Simulation summary

Q: What does PBE+D3(BJ) give for a 2D sheet of monoclinic MoS$_{3}$Se$_{3}$W$_{2}$ [Cm, no. 8] (1 layer)?
A: The theoretical electronic band gap is 1.72 eV.

Q: What does DFT-PBEsol give for CaBrCl [P2/m]?
A: The long-wavelength index of refraction (isotropic average) is 1.751.

Task: estimate the SCAN result for the (11-20) surface of Al2PSb [R3m] (8.2 Å film).
Answer: ionization potential 5.35 eV

Q: What does DFT (r2SCAN) give for the (100) facet of tetragonal MgZn$_{4}$O$_{5}$ (magnesium zinc oxide) [I$\bar{4}$, no. 82] (7.2 Å film)?
A: The ionization potential is 6.20 eV.

Q: What does DFT-PBEsol give for K at the Ba position in triclinic Ba$_{2}$SrSi$_{6}$ (barium strontium silicide) [P$\bar{1}$, no. 2] (1 in 8)?
A: The density of states within about 0.4 eV of the Fermi energy is 0.320 states/eV per atom.

Task: estimate the DFT (r2SCAN) result for a neutral Si-site vacancy (site 2 of 6) in monoclinic GeSi$_{10}$Sn [Cm, no. 8] (36-atom cell) (remark: doubtful).
Answer: total spin moment per cell 0.248 μ_B and largest single-site spin moment (m$_{max}$) 0.050 μ_B

Task: estimate the DFT-PBE result for B3 OZn.
Answer: formation enthalpy -1.43 eV atom⁻¹
When OZn (wurtzite, P63mc) is measured, the formation enthalpy is -350.5 kJ/mol (298.15 K).

Task: estimate the LAK result for Sb at the Mg position in trigonal Mg$_{2}$ZnO$_{3}$ (magnesium zinc oxide) [P$\bar{3}$m1, no. 164] (under +1.2% of biaxial strain in the (0001) plane ({111} on the underlying cubic axes), 1 in 8) (remark: doubtful: it includes the strain energy of another functional's geometry).
Answer: energy of substitution 9.66 eV

Task: estimate the r2SCAN+rVV10 result for S at the Cl position in rhombohedral CaCl$_{2}$ (calcium chloride) [R$\bar{3}$m, no. 166] (1 in 32).
Answer: total spin moment per cell 1 μ_B and largest single-site spin moment (m$_{max}$) 0.642 μ_B

Q: What does EAM (force field) give for the (11-20) surface of NiFe [P-6m2] (7.4 Å film)?
A: The surface energy γ is 1.82 J m⁻².

Task: estimate the DFT-PBE result for trigonal Cu$_{3}$Ni$_{3}$SSe$_{5}$ [P3m1, no. 156].
Answer: density of states within about 0.4 eV of the Fermi energy 0.545 states/eV per atom

Task: estimate the PBE0@PBE result for the (001) facet of orthorhombic CaF$_{2}$ (calcium fluoride) [Pnma, no. 62] (10.4 Å film).
Answer: electron affinity χ 0.65 eV

Q: What does PET-MAD-S 1.6 (machine-learned potential) give for Ge2SiC [P3m1]?
A: The cell volume per atom is 16.4 Å^3/atom.

Task: estimate the DFT-PBEsol result for InGaAl2Sb4 [Cm] (remark: without LO-TO splitting).
Answer: highest-frequency Γ mode without LO–TO splitting 312 cm⁻¹

Q: What does DFT-PBEsol give for the (10-10) surface of AuInO2 [R-3m] (5.7 Å film)?
A: The work function Φ is 5.76 eV.

Q: What does SevenNet-0 (machine-learned potential) give for a neutral Y-on-Co antisite defect (Y_Co) in B4 Co4 Sc1 Y1 [P4/mmm, #123] (40-atom supercell, referenced to the pure elements)?
A: The energy of formation is 3.09 eV.

Task: estimate the DFT (r2SCAN) result for a neutral Li interstitial in rock-salt SnTe [Fm-3m] (32-atom cell).
Answer: greatest distance moved by any host atom 0.278 angstrom

Q: What does DFT-PBE give for Te at the Cl position in monoclinic CaCH$_{2}$O$_{3}$Cl [C2/m, no. 12] (1 in 4)?
A: The total spin moment per cell is 1 μ_B and the largest single-site spin moment (m$_{max}$) is 0.429 μ_B.

Q: What does GLLB-SC give for a 2D sheet of Mo$_{4}$SSe$_{3}$Te$_{4}$?
A: The theoretical electronic band gap is 1.81 eV.

Task: estimate the PBE+D3(BJ) result for a 2D sheet of monoclinic WMoS$_{4}$ (tungsten molybdenum sulfide) [Cm, no. 8] (2 layers) (remark: doubtful).
Answer: electron affinity χ 4.10 eV

Q: What does DFT-PBEsol give for a trigonal Hg$_{2}$SeTe(11$\bar{2}$0) slab [P3m1, no. 156] (8.9 Å film)?
A: The ionization potential is 5.16 eV.

Q: What does r2SCAN+D3(BJ) give for a neutral Se-site vacancy (site 1 of 2) in monoclinic Hf$_{2}$SSe$_{2}$Te [Pm, no. 6] (24-atom cell)?
A: The density of states within about 0.4 eV of the Fermi energy is 0.321 states/eV per atom.

Q: What does optB88-vdW give for the (10$\bar{1}$0) facet of hexagonal Ta$_{2}$NbN$_{3}$ (tantalum niobium nitride) [P$\bar{6}$2m, no. 189] (13.5 Å film)?
A: The density of states within about 0.2 eV of the Fermi energy is 0.402 states/eV per atom.

Q: What does DFT-PBE give for orthorhombic KRbNiO$_{2}$ (potassium rubidium nickel oxide) [Cmcm, no. 63]?
A: The Voigt–Reuss–Hill shear modulus is 12.68 GPa, the modulus of elasticity (Hill average) is 32.62 GPa, the highest Γ-point phonon frequency of the simulation cell is 807.1 cm⁻¹, the largest single-site spin moment (m$_{max}$) is 1.182 μ_B, the formation energy referenced to the I4/mmm phases of Rb$_{2}$NiO$_{2}$ and K$_{2}$NiO$_{2}$ is 6.246 meV/atom and the ν$_{VRH}$ is 0.286.

Q: What does DFT-PBEsol give for tetragonal RuCuAl$_{4}$ intermetallic [I422, no. 97]?
A: The density of states within about 0.4 eV of the Fermi energy is 0.490 states/eV per atom.

Q: What does DFT-PBEsol give for a neutral Zn-site vacancy (site 1 of 3) in monoclinic MgZn$_{3}$O$_{4}$ (magnesium zinc oxide) [Cm, no. 8] (under -2.4% of biaxial strain in the (11-20) plane, 32-atom cell) (remark: doubtful: the moment doesn't fit the electron count, so bands are partly filled on this k-mesh)?
A: The theoretical largest gap near E$_{F}$ is 1.314 eV and the theoretical occupied-unoccupied gap is 0.000 eV.
Measurements on MgZn3O4 (alloy, P63mc) find a band gap of 3.83 eV (film, optical absorption).

Task: estimate the DFT-PBE result for Ta3VO10 [Pm].
Answer: theoretical largest gap near E$_{F}$ 1.387 eV and theoretical occupied-unoccupied gap 1.387 eV

Task: estimate the hybrid DFT (HSE06) result for monoclinic HfS$_{4}$Se$_{4}$Zr$_{3}$ [C2, no. 5].
Answer: theoretical electronic band gap 0.88 eV

Task: estimate the optB88-vdW result for orthorhombic TiSi (titanium silicide) [Cmmm, no. 65] (under +0.8% of biaxial strain in the (010) plane).
Answer: density of states within about 0.4 eV of the Fermi energy 0.596 states/eV per atom

Q: What does DFT-PBE give for the (11$\bar{2}$0) facet of trigonal PbGe$_{3}$ (lead germanide) [P3m1, no. 156] (10.5 Å film)?
A: The theoretical electronic band gap is 0.00 eV.

Task: estimate the DFT-PBEsol result for a neutral O-site vacancy (site 2 of 4) in orthorhombic W$_{2}$ReO$_{9}$ (tungsten rhenium oxide) [Cmmm, no. 65] (24-atom cell).
Answer: mean outward relaxation of the nearest neighbours around the defect 0.179 angstrom and greatest distance moved by any host atom 0.359 angstrom

Q: What does DFT (LDA) give for a neutral Al vacancy (site 1 of 3) in Ga3Al3PSb5 [P3m1] (36-atom cell)?
A: The theoretical largest gap near E$_{F}$ is 0.481 eV and the theoretical occupied-unoccupied gap is 0.000 eV.